DFT results

When TaFeAs (Pnma, orthorhombic) (compare: mixture) is calculated with LDA against the same mixture, the LDA decomposition energy (compound minus competing-phase mixture) is -73 meV/atom. We ran DFT-HSE06 on CaCrO2 (P4/mmm, tetragonal) and found that its mean atomic volume is 12 Å^3/atom. When KNbSe2 (P63/mmc, hexagonal) is calculated with HSEsol, the calculated Eg^dir is 1.54 eV and the ρ_calc is 5.49 g/cm^3. When Pd8Se (Cmmm) is calculated with DFT-PBE, the calculated energy gap is 0.0 eV. We ran r2SCAN+U on Ba2CoUO6 (Fm-3m, cubic) and found that its net magnetic moment μ is 0.0 μ_B/atom. We ran DFT-r2SCAN on AlIrS3 (R3c, rhombohedral) and found that its mean atomic volume is 17 Å^3/atom. When vanadium monoxide (Pbcm, orthorhombic) is calculated with r2SCAN+U, the mean atomic volume is 10 Å^3/atom. Experimentally, VO (Fm-3m) has a volume of 8.57 Å³/atom (diffraction). When CsTc3Te3 (Immm, orthorhombic) is calculated with r2SCAN+rVV10, the ρ_calc is 6.57 g/cm^3, the energy relative to the most stable decomposition products is 305 meV/atom, the cohesive energy per atom is 4.19 eV per atom and the total density of states (TDOS) at EF is 0.50 per eV per atom. When LiInSe2 (R-3m) is calculated with G₀W₀@r2SCAN, the minimum over k of Ec(k) − Ev(k) in r2SCAN-based G0W0 is 2.27 eV and the offset of the smallest direct gap above the band gap in G0W0 starting from r2SCAN is 0.31 eV. When LiInSe2 (Pna21) is measured, the band gap is 2.85 eV. We ran DFT-HSE06 on NaBaP (P-62m, hexagonal) and found that its mean atomic volume is 28 Å^3/atom. Experiment gives it a volume of 28.37 Å³/atom (diffraction). We ran DFT-HSE06 on LaThTe2Cl3 (P4/nmm, tetragonal) and found that its calculated Eg^dir is 0.92 eV. We ran r2SCAN+rVV10 on CuTa3S6 (P6322, hexagonal) and found that its net magnetic moment μ is 0.0 μ_B/atom. We ran PBEsol+U+V on CrV2SbO8 (C2/m, monoclinic) (element: V) and found that its average Hubbard interaction ⟨U⟩ by the linear-response (LR) method is 6.88 eV, its average metal–ligand intersite Hubbard V from linear response is 1.36 eV and its d-projected weight at the valence-band maximum (VBM) within PBEsol+U+V is 12 %. We ran DFT-r2SCAN on HfPtCu (P4/nmm, tetragonal) and found that its net magnetic moment μ is 0.0 μ_B/atom. We ran optB86b-vdW on cesium tetrachlorogallate (I41/a, tetragonal) and found that its ρ_calc is 2.87 g/cm^3 and its energy relative to the most stable decomposition products is 29 meV/atom. When AuClF (I-42d, tetragonal) is calculated with rev-vdW-DF2, the mean atomic volume is 21 Å^3/atom. We ran r2SCAN+U+rVV10 on Rb2CrSnCl6 (I4/mmm, tetragonal) (remark: the magnetic order is undecided) and found that its net magnetic moment μ is 0.4 μ_B/atom. We ran r2SCAN+rVV10 on UNbO4(OH)2 (P21/c, monoclinic) and found that its formation energy from the elements is -2.5 eV per atom. When Cs2Pb4O7 (P-3) is calculated with DFT-r2SCAN, the calculated Eg^dir is 1.01 eV. We ran DFT-r2SCAN on V8N (P42/mnm, tetragonal) and found that its mean atomic volume is 12 Å^3/atom. When ZrNiBe (Pnma, orthorhombic) is calculated with DFT-r2SCAN, the ρ_calc is 6.50 g/cm^3, the energy relative to the most stable decomposition products is 13 meV/atom, the cohesive energy per atom is 5.10 eV per atom and the total density of states (TDOS) at EF is 0.65 per eV per atom. When ZrVW (Amm2, orthorhombic) is calculated with DFT-PBE, the G-modulus is 41 GPa and the elastic modulus is 114 GPa. We ran r2SCAN+rVV10 on K2Ti5O8N2 (Cm, monoclinic) and found that its formation energy from the elements is -2.8 eV per atom. We ran DD-RSH-CAM on CaMg9O10 (Pmmm, orthorhombic) and found that its calculated bandgap difference (lowest direct − fundamental, DD-RSH-CAM) is 0.00 eV. When Mg2SnP2Te (I-4m2, tetragonal) is calculated with r2SCANh, the formation energy from the elements is -0.6 eV per atom. We ran DFT-PBE on Co2MnS6 (P21/c, monoclinic) and found that its K0 is 132 GPa. When technetium mononitride (P63/mmc, hexagonal) is calculated with DFT-r2SCAN, the net magnetic moment μ is 0.0 μ_B/atom. We ran DFT-r2SCAN on SrNiF6 (R-3m) and found that its ρ_calc is 4.48 g/cm^3, its energy relative to the most stable decomposition products is -153 meV/atom and its cohesive energy per atom is 4.21 eV per atom. We ran DFT-r2SCAN on rhombohedral Cr2S3 (R-3) (remark: the magnetic order is undecided) and found that its maximum local moment m_max is 2.65 μ_B, its spontaneous magnetization is 0.00 T and its energy change from FM to the most stable non-FM ordering is -18.8 meV per magnetic atom. In the lab, it shows an ordered moment of 1.82 μB (β, for Cr, 4.2 K, Cr III site). We ran RPBE on ThSi2-type barium digermanide (compare: structure) and found that its RPBE band gap is 0.00 eV. Experiment gives BaGe2 (orthorhombic, Pnma) a band gap of 1.0 eV. We ran DFT-HSE06 on Cu3TeS3I (R3m) and found that its calculated Eg^dir is 1.71 eV. When KAs4O6(N3) (P6/mmm, hexagonal) (gap: HSE06, wavelength: 589, thickness: 500) is calculated with an independent-particle absorption spectrum (r2SCAN+rVV10, shifted to HSE06's gap), the calculated blueshift of the optical absorption onset from the electronic band gap is 0.28 eV, the spread in the absorption edge across light polarizations is 1.00 eV, the absorption coefficient at 589 nm is 0.00 per μm, the theoretical maximum solar cell efficiency for a film 500 nm thick is 0.0 %, the refractive index at 589 nm is 1.95 and the refractive-index anisotropy at 589 nm is 0.149.